PBE0@PBE predicts that MoWS₂Se₂ (Cm, #8) has a calculated smallest direct gap of 2.344 eV. Measurements on MoWS2Se2 (alloy, P63/mmc) find an optical gap of 1.74 eV (nanostructure, UV-Vis absorbance).

GGA-PBE predicts that YHF (F4̄3m, #216) (lattice fixed to that of ScHF) has a density of states within about 0.2 eV of the Fermi level of 0.350 states/eV per atom and a mean Fermi velocity of 4.903 10⁵ m/s.

GGA-PBEsol predicts that Na6S2O8FCl (Fm-3m) has a volume of 14.2 Å³/atom. In the lab, it shows a volume of 14.19 Å³/atom (diffraction).

HSE gives gallium nitride (P6₃/mmc, #194) a calculated smallest direct gap of 2.328 eV. In the lab, GaN (wurtzite, P63mc) shows a band gap of 3.39 eV (298 K).

r²SCAN gives tetragonal indium monotelluride ([001], [100] shear strain component = +2.25%) a mean distance to the nearest neighbour of 3.024 Å, a shortest distance from In to its first shell of neighbours of 2.830 Å and a longest distance from In to its first shell of neighbours of 3.670 Å.

GGA-PBE predicts that SnZr₄Hf₃ (Pmm2, #25) (uniaxially strained by +1.5% along [001]) has a lattice constant a of 3.212 Å, a lattice constant b of 10.17 Å, a lattice constant c of 5.620 Å, a density of 9.217 g/cm³, a mean distance to the nearest neighbour of 3.132 Å and a shortest distance from Hf to its first shell of neighbours of 3.114 Å.

r²SCAN gives Sn₂SiGeO₈ (P1, #1) ((010) plane strained biaxially by +1.6%, remaining dimensions unchanged) a calculated smallest direct gap of 3.213 eV.

r²SCAN predicts that SnVTe₄ (P3̄m1, #164) has a net magnetic moment of 0.24 μB/atom.

PET-OMat-S (machine-learned potential) predicts that Ag₃ScC (Pm3̄m, #221) has a volume of 16.7 Å³/atom.

GGA-PBE gives TiRuPt2Si8 (Cmmm) (at 12 GPa) a calculated band gap of 0.00 eV.

GGA-PBE predicts that Pb5CdTe6 (C2/m) has a lattice constant a of 23.84 Å, a lattice constant b of 4.597 Å, a lattice constant c of 7.955 Å, a density of 7.730 g/cm³, a mean distance to the nearest neighbour of 3.199 Å and a β of the conventional cell of 109.4 °.

LAK predicts that 2H-indium arsenide ((0001) in-plane biaxial strain of +3%) has an energy relative to the unstrained cell of 18.95 meV/atom and a mean in-plane stress, positive in tension of 3.304 GPa.

GGA-PBE gives Ta2NbCN2 (P3m1) a lattice constant a of 2.988 Å, a lattice constant c of 8.647 Å, a density of 12.29 g/cm³ and a mean distance to the nearest neighbour of 2.229 Å.

PET-OMAD-S (machine-learned potential) predicts that InBC (P6₃/mmc, #194) has a formation energy of 0.42 eV/atom.

GGA-PBE gives Cd₂SeTe (R3m, #160) ((0001) in-plane biaxial strain of -1%) an energy relative to the unstrained cell of 1.448 meV/atom and a mean in-plane stress, positive in tension of -0.712 GPa.

DFT-LDA predicts that TaVCN (P4/mmm) has a volume of 9.6 Å³/atom.

GGA-PBE predicts that rock-salt GaAs (Fm-3m) has a bulk modulus of 73 GPa. Experiment gives GaAs (zincblende, F-43m) a bulk modulus of 74.8 GPa.

GGA-PBEsol predicts that WMoN2 (P-3m1) has a density of 12.92 g/cm³, a mean distance to the nearest neighbour of 2.166 Å, a lattice constant a of 2.832 Å, a lattice constant c of 5.696 Å and a mean distance from the W site to its 6 nearest neighbours of 2.164 Å.

GGA-PBEsol predicts that Al₇Cu (C2/m, #12) (external pressure of 6 GPa) has a longest distance from Cu to its first shell of neighbours of 2.752 Å and a change in volume of -5.630 %.

CHGNet 0.3.0 (machine-learned potential) predicts that NiPd (R3̄m, #166) ((0001) in-plane biaxial strain of -1.5%) has an energy relative to the unstrained cell of 5.730 meV/atom and a mean in-plane stress, positive in tension of -4.525 GPa.

PET-OMat-S (machine-learned potential) gives Sn₄In₂CuAu (P3̄m1, #164) a bulk modulus of 32 GPa.

PET-MAD-S 1.6+D3(BJ) (machine-learned potential) predicts that AlGaAs₂ (P4̄m2, #115) has a volume of 22.5 Å³/atom.

GLLB-SC gives GeSi₅N₈ (I4̄, #82) ((110) in-plane biaxial strain of -2%) a mean electron effective mass of 0.79 m_e.

vdW-DF2 predicts that trigonal tellurium ((0001) in-plane biaxial strain of -2.25%) (remark: doubtful: it relaxed to a cell whose proportions differ from the given one's by over 8%) has a volume of 39.9 Å³/atom. When unstrained Te (P3121) is measured, the volume is 34.00 Å³/atom (diffraction).